Simulation summary

compound & space group & system & functional & remark & result & measured \\
\hline
YSc$_{2}$Al & P4/mmm, no. 123 & - & DFT (r2SCAN) & - & calculated band gap 0.00 eV & - \\
Ti$_{3}$SiN & Cmcm, no. 63 & - & DFT (r2SCAN) & - & shear modulus 119 GPa; Young's modulus 295 GPa & - \\
CaFe$_{2}$Si$_{4}$O$_{12}$ & C2, no. 5 & - & derived from the RPA on the spins' coupling (on r2SCAN+U's orbitals) & - & absolute difference in energy between parallel spins and the best other order by the RPA 5.3 meV per magnetic atom & - \\
TaNi$_{4}$Ir & F-43m, no. 216 & - & the RPA on formation and cohesion (on r2SCAN's orbitals) & - & cohesive energy by the RPA 5.68 eV per atom; formation energy by the RPA -0.289 eV per atom & - \\
NaBC & P6$_{3}$/mmc, no. 194 & - & AFQMC on cohesion (with the RPA's size correction) & - & cohesive energy by AFQMC 4.96 eV per atom; share of the cohesive energy that comes from correlation 30 % & - \\
Cd2Sn2Sb3P & C2 & (100) surface & r2SCAN+rVV10 & - & surface energy 0.58 J/m² & - \\
aluminum thiophosphate & P-42c, no. 112 & - & r2SCAN+rVV10 & - & density 2.15 g/cm³; energy above competing phases -16 meV/atom; cohesive energy 3.94 eV/atom & - \\
Mg$_{2}$InPN$_{4}$ & Pmn2$_{1}$, no. 31 & - & DFT (r2SCAN) & - & volume 11.9 Å³ per atom & - \\
MnSnF$_{4}$ & P-1, no. 2 & - & r2SCAN+U & - & density 4.73 g/cm³; energy above competing phases 18 meV/atom & - \\
V12O29 & C2/m & - & r2SCAN+U & - & shear modulus 43 GPa; Young's modulus 111 GPa & - \\
Sc(CH3PO3)F·H2O & P212121 & - & DFT (r2SCAN) & - & density 2.20 g/cm³; energy above competing phases 30 meV/atom; cohesive energy 4.81 eV/atom & - \\
(10-11)-oriented Zr$_{2}$IrAl$_{3}$ surface & R-3m, no. 166 & - & DFT (r2SCAN) & - & surface energy 1.91 J/m² & - \\
bayerite aluminum hydroxide & - & - & r2SCAN+rVV10 & - & bulk modulus 63 GPa & Al(OH)3 (phase not stated): bulk modulus 49 GPa \\
Fe$_{2}$Co$_{13}$ & I4/mmm, no. 139 & - & DFT (r2SCAN) & - & net moment 2.05 μB per atom & - \\
Ti$_{2}$Fe$_{3}$Pt$_{3}$ & Pmmm, no. 47 & - & DFT (r2SCAN) & - & bulk modulus 195 GPa & - \\
Ca3Al2O6 & C2/m & - & DFT (r2SCAN) & - & bulk modulus 50 GPa & - \\
NaLi$_{2}$BP$_{2}$O$_{8}$ & P-1, no. 2 & - & hybrid DFT (HSE06) & - & calculated band gap 8.02 eV & - \\
Tl$_{2}$HgGeTe$_{4}$ & I-42m, no. 121 & - & derived from DFT (r2SCAN) & - & band gap of the r2SCAN run from which G0W0 starts 0.17 eV & - \\
Ti$_{3}$Sn & Pm-3m, no. 221 & - & a learned potential, quasi-harmonic to first order, on a structure that the potential relaxed and DFT didn't & - & thermal expansion along c at 300 K by a learned potential 9.4 10⁻⁶/K & - \\
Zn$_{3}$Ta$_{2}$O$_{8}$ & C2/c, no. 15 & - & the RPA on the volume (on r2SCAN's orbitals) & - & volume by the RPA 12.30 Å³ per atom & volume 12.26 Å³/atom (diffraction) \\
(331)-oriented MnPt$_{7}$ surface & Fm-3m, no. 225 & - & DFT (r2SCAN) & - & surface energy 1.99 J/m² & - \\
Pd3S8 & R-3 & - & DFT (r2SCAN) & - & shear modulus 21 GPa; Young's modulus 58 GPa & - \\
ScMg$_{2}$Zn & F-43m, no. 216 & - & DFT (r2SCAN) & - & volume 19.5 Å³ per atom & - \\
PbSnTe$_{2}$ & P4/mmm, no. 123 & - & r2SCAN+rVV10 & - & energy of formation -0.38 eV per atom & - \\
Sc$_{2}$SnSb & R-3m, no. 166 & - & DFT (r2SCAN) & - & bulk modulus 66 GPa & - \\
pyrochlore samarium zirconate & - & - & hybrid DFT (HSE06) & 4f levels left out & calculated least direct gap 4.95 eV & - \\
Ti$_{2}$NbMo$_{2}$ & R-3m, no. 166 & - & DFT (r2SCAN) & - & calculated band gap 0.00 eV & - \\
Zr2Ga & I4/mcm & - & DFT (r2SCAN) & - & volume 20.4 Å³ per atom & volume 20.39 Å³/atom (diffraction) \\
Nb$_{3}$MoRu & I4mm, no. 107 & - & r2SCAN+rVV10 & - & density 9.58 g/cm³; energy above competing phases 19 meV/atom; cohesive energy 6.83 eV/atom; states at Fermi level 0.45 per eV per atom & - \\
silver titanate & C2/c, no. 15 & - & r2SCAN+rVV10 & - & density 6.67 g/cm³; energy above competing phases 11 meV/atom; cohesive energy 5.06 eV/atom & - \\
cubic perovskite AgMgF$_{3}$ & - & - & hybrid DFT (HSE06) & - & calculated band gap 4.24 eV & - \\
P4Se5 & Pna21 & (301) surface & r2SCAN+D4 & perhaps lowered by a distortion & surface energy 0.10 J/m² & - \\